{"formula": "B1 lithium chloride", "xc": "rVV10", "elastic constant C33 [GPa]": 61.2, "elastic constant C44 [GPa]": 26.1, "elastic constant C66 [GPa]": 26.1, "experiment": "C44 24.6 GPa (rock-salt, single crystal, 298 K)"}
{"formula": "defect stannite HgIn2Te4", "xc": "MS2", "elastic constant C33 [GPa]": 34.3, "elastic constant C44 [GPa]": 17.7, "elastic constant C66 [GPa]": 23.8, "experiment": "C33 44.7 GPa (defect stannite, single crystal, 77 K or room temperature, ultrasonic pulse superposition), C44 21.4 GPa (defect stannite, single crystal, 77 K, ultrasonic), C66 24.1 GPa (defect stannite, single crystal, 77 K, ultrasonic)"}
{"formula": "magnesium aluminate spinel", "sg": "Fd-3m", "xc": "rev-vdW-DF2", "elastic constant C33 [GPa]": 264, "elastic constant C44 [GPa]": 144, "elastic constant C66 [GPa]": 144, "experiment": "C44 153 GPa (298 K)"}
{"formula": "Os", "sg": "P63/mmc", "xc": "BEEF-vdW", "elastic constant C33 [GPa]": 803, "elastic constant C44 [GPa]": 250, "elastic constant C66 [GPa]": 252, "experiment": "C33 819.9 GPa (single crystal, 300 K), C44 259.2 GPa (single crystal, 300 K), C66 268 GPa (single crystal)"}
{"formula": "CaSnO3", "sg": "Pnma", "xc": "r2SCAN+D3", "elastic constant C33 [GPa]": 268, "elastic constant C44 [GPa]": 81.7, "elastic constant C66 [GPa]": 101}
{"formula": "rhombohedral perovskite lanthanum aluminate", "xc": "r2SCANh", "elastic constant C33 [GPa]": 416, "elastic constant C44 [GPa]": 126, "elastic constant C66 [GPa]": 110, "experiment": "C33 411 GPa (Brillouin scattering and ultrasound), C44 121 GPa (Brillouin scattering and ultrasound), C66 93 GPa (Brillouin scattering and ultrasound)"}
{"formula": "Mn2Al3Si3O11(OH)3", "sg": "P21/m", "xc": "HSE06", "elastic constant C33 [GPa]": 277, "elastic constant C44 [GPa]": 63.9, "elastic constant C66 [GPa]": 92.2}
{"formula": "α-nickel(II) sulfide", "xc": "OFR2", "elastic constant C33 [GPa]": 225, "elastic constant C44 [GPa]": 9.0, "elastic constant C66 [GPa]": 19.7}
{"formula": "spinel MnV2O4", "xc": "PBEsol", "elastic constant C33 [GPa]": 233, "elastic constant C44 [GPa]": 34.9, "elastic constant C66 [GPa]": 34.9}
{"formula": "AlSb (aluminum antimonide)", "xc": "BEEF-vdW", "elastic constant C33 [GPa]": 75.2, "elastic constant C44 [GPa]": 36.6, "elastic constant C66 [GPa]": 36.6, "experiment": "C44 40.76 GPa"}
{"formula": "LiI", "sg": "Fm-3m", "xc": "MS2", "elastic constant C33 [GPa]": 37.8, "elastic constant C44 [GPa]": 16.9, "elastic constant C66 [GPa]": 16.9, "experiment": "C44 13.5 GPa (rock salt, single crystal)"}
{"formula": "L12 scandium trialuminide", "sg": "Pm-3m", "xc": "RPBE", "elastic constant C33 [GPa]": 171, "elastic constant C44 [GPa]": 66.3, "elastic constant C66 [GPa]": 66.3}